Calculations on Mo₆NiSe₈ (R3̄) with PBE yield a magnetization M of 0.03 Bohr magnetons per atom.
With r2SCAN, we obtain for HgGa₂S₄ (Ama2) ((001) plane strained biaxially by -1.2%) a longest S bond length in the first coordination shell of 2.538 Å and a (001) out-of-plane strain of 1.350 %.
Calculations on AlN ((112̄0) plane strained biaxially by -1.5%) with SevenNet-l3i5+D3(BJ) (machine-learned potential) yield an E_strain of 5.447 meV atom⁻¹ and an average in-plane stress (σ_xx + σ_yy)/2 (tensile > 0) of -5.571 GPa.
Calculations on SnGeSi₂O₈ (Immm) (applied [001]–[100] shear of +1.5%) with PBEsol yield an average nearest-neighbor distance of 1.823 Å, a shortest bond length from Si to its first coordination sphere of 1.785 Å and a longest Si bond length in the first coordination shell of 1.876 Å.
With PBE, we obtain for antiperovskite Sr₃PbO (Pm3̄m) (remark: doubtful) a modulus of rigidity (Hill average) of 32.27 GPa, a VRH Young's modulus of 76.01 GPa, an elastic tensor component C11 of 74.40 GPa, an elastic tensor component C12 of 21.77 GPa, an elastic tensor component C44 of 36.98 GPa and a Poisson's ratio (Hill) of 0.178.
Calculations on Na₂CaSe₂ (Ibam) with PBEsol yield a softest optical mode frequency at q = 0 (negative if unstable) of -77.44 cm^-1, a mean high-frequency relative permittivity of 4.155 and an orientationally averaged refractive index in the long-wavelength limit of 2.038.
With PBEsol, we obtain for Y₂Ni₂SiTe (R3m) a calculated electronic band gap of 0.36 eV.
With LDA, we obtain for Hf3Nb3C4 (P3m1) a heat of formation of -0.58 eV per atom.
With PBEsol, we obtain for La3Al (Pm-3m) (on the lattice of La3Sn) a bulk modulus B_0 of 38 GPa.
Calculations on Mg₄H₇F (Amm2) (uniaxial [010] strain of -0.5%) with HSE06@PBE yield a calculated min. direct gap of 5.946 eV.
Calculations on Ti₂Ag (I4/mmm) (uniaxial [110] strain of +3%) with PET-OMat-S (machine-learned potential) yield an atomic volume of 17.4 A^3/atom.
Calculations on HFeO₂ (Cmcm) with PBEsol (remark: not the ground state; doubtful) yield a density of electronic states g(E) within roughly 0.2 eV on either side of the Fermi level of 0.644 states/eV per atom.
With PBEsol, we obtain for ScAlO₃ (R3c) a calculated electronic band gap of 4.76 eV.
Calculations on Mn₃Co₃Sn₂ (Amm2) with PBE yield a longest Co bond length in the first coordination shell of 2.940 Å.
Calculations on Zr₄GeSb₇ (Pm) with PBEsol yield an atomic volume of 22.8 A^3/atom.
Calculations on ScBiO₂Se (I4mm) with MACE-MPA-0+D3(BJ) (machine-learned potential) (remark: without LO-TO splitting) yield a top zone-centre optical mode of 500 cm^-1.
Calculations on MgZrTa₂O₈ (Cm) ((001) plane strained biaxially by +2%) with PET-OMAD-S+D3(BJ) (machine-learned potential) yield an atomic volume of 12.6 A^3/atom.
In experiments on unstrained GaSb (zinc blende, F-43m), the highest zone-centre phonon is 225.6 cm⁻¹ (Raman scattering). Calculations on zinc-blende GaSb (F-43m) (+2% biaxial strain in the (001) plane) with PET-MAD-S 1.6+D3(BJ) (machine-learned potential) (remark: without LO-TO splitting) yield a top zone-centre optical mode of 220 cm^-1.
Calculations on TiN (uniaxial [001] strain of +1.5%) with PBEsol yield a density of electronic states g(E) within roughly 0.2 eV on either side of the Fermi level of 0.411 states/eV per atom, an average electron speed at the Fermi level of 7.178 10⁵ m/s, an E_strain of 3.192 meV atom⁻¹ and a uniaxial stress (tension positive) of 7.827 GPa.
Calculations on a nanosheet of CrTe₂ with HSE06 (remark: not the ground state) yield a magnetization M of 0.98 Bohr magnetons per atom.
Calculations on BaCaTi₂O₆ (Fm3̄m) with WC yield a calculated min. direct gap of 1.834 eV.
Calculations on AgAlO₂ (P6₃/mmc) (+1.5% biaxial strain parallel to (0001), zero out-of-plane strain) with r2SCAN yield a conduction-band effective mass of 0.52 m₀.
With PET-MAD-S 1.6+D3(BJ) (machine-learned potential), we obtain for Cs2SnPbCl6 (P4/mmm) (+2% biaxial strain in the (001) plane) an atomic volume of 36.1 A^3/atom.
Calculations on Hf₂Mo₃N₅ (I4/mmm) with PBEsol yield a heat of formation of -0.99 eV per atom.